{"formula": "YRuCu", "sg": "No. 74", "xc": "PET-OMat-S (machine-learned potential)", "volume [Å³ per atom]": 17.2}
{"formula": "zinc-blende HgTe", "case": "-3% equibiaxial strain in (001)", "xc": "BEEF-vdW", "volume [Å³ per atom]": 37.5, "experiment": "unstrained HgTe (F-43m): volume = 33.70 Å³/atom (diffraction)"}